DFT results

revTPSS run on Sr3Ta2ZrO9 [P-3m1] finished: computed band gap Eg = 0.00 eV
PBEsol+DMFT run on V2TaHfC4 [C2/m], uniaxial [100] strain of +3% finished: computed band gap Eg = 0.00 eV
PBE0-1/3 run on ZnCs2Si [Cmcm] finished: computed band gap Eg = 1.95 eV
GGA-PBEsol run on VSc2AsO8 [I-4] finished: computed band gap Eg = 2.49 eV
MS2 run on InAgTeS [I212121] finished: computed band gap Eg = 0.48 eV
HISS run on C3S8 [P-1] finished: computed band gap Eg = 2.55 eV
DSH run on C3IN [P21/m] finished: computed band gap Eg = 5.64 eV
GGA-PBEsol run on GaFeCr2N [P4/mmm], -1.2% (001) biaxial strain finished: computed band gap Eg = 0.00 eV
GW (G0W0 from PBE) run on ordered HfS0.5Se1.5 [P3m1], -1% (0001) biaxial strain finished: computed band gap Eg = 0.98 eV; vs observed: unstrained HfS0.5Se1.5 (alloy, P-3m1): band gap = 1.35 eV (300 K, optical absorption edge)
BEEF-vdW run on InCo2Nb2 [P4/mbm] finished: computed band gap Eg = 0.00 eV
LDA run on CS2 [Pa-3] finished: computed band gap Eg = 3.31 eV
MS-PBEl run on SnRhS [P21/c] finished: computed band gap Eg = 0.25 eV
HSE06+D3(BJ) run on C18H12Br4 [P-1] (remark: doubtful: the cell isn't fully relaxed) finished: computed band gap Eg = 2.07 eV
r²SCAN+D3(BJ) run on InSbSe3 [P3m1] finished: computed band gap Eg = 0.64 eV; vs observed: InSbSe3 (α, orthorhombic): band gap = 1.1 eV
LDA run on AgH2PO4 [Fdd2] finished: computed band gap Eg = 2.70 eV
HSE run on hcp W finished: computed band gap Eg = 0.00 eV; vs observed: W (Im-3m): band gap = 0 eV (a metal, no gap)
HSE run on Au2Cr [I4/mmm], uniaxial [001] strain of -1.2% finished: computed band gap Eg = 0.00 eV
HSE run on MgAg2SiTe4 [I-42m], -1.5% uniaxial strain along [110] finished: computed band gap Eg = 1.40 eV
WC run on Li3NaK8Sb4 [Imm2] finished: computed band gap Eg = 0.56 eV
LDA run on Co2Ge [P-62m] finished: computed band gap Eg = 0.00 eV; vs observed: Co2Ge (hexagonal, P63/mmc): band gap = 0 eV (metallic, no gap)
mBJ run on Sn2Pb2S3Te [Pmm2], uniaxial [100] strain of -3.6% finished: computed band gap Eg = 0.00 eV
HSEsol run on anorpiment (As2S3) [P-1], 1 GPa finished: computed band gap Eg = 2.44 eV; vs observed: As2S3 (orpiment, P21/c) at ambient pressure: band gap = 2.6 eV (approximate)
HSE run on Sn3Te [P4/mmm] finished: computed band gap Eg = 0.00 eV
evGW0@r²SCAN run on HfBa2OS3 [Immm], -1% (001) biaxial strain finished: computed band gap Eg = 3.14 eV
HSE run on La3Pd2 [I4/mmm], on the lattice of La3Cu2 finished: computed band gap Eg = 0.00 eV
LAK run on MgScSi6 [P4/mmm], on the lattice of MgScGa6 finished: computed band gap Eg = 0.00 eV
rVV10 run on C2H2BClF3N [P-1], 1.5 GPa finished: computed band gap Eg = 4.34 eV
r²SCANh run on half-Heusler LuNiSb [F-43m] finished: computed band gap Eg = 0.60 eV
rVV10 run on PtZr2S2Se4 [P3m1] (remark: doubtful: the gap is so narrow that the bands may be crossed or inverted) finished: computed band gap Eg = 0.09 eV
r²SCAN+D3(BJ) run on C22H10Cl4N2 [P-1], 3 GPa finished: computed band gap Eg = 1.39 eV
r²SCAN run on CdBr2, two-dimensional crystal, uniaxial ΔL/L0 = +1% along the in-plane direction orthogonal to a shortest lattice vector finished: computed band gap Eg = 3.91 eV
HSE run on fct PtFe, 4 GPa finished: computed band gap Eg = 0.00 eV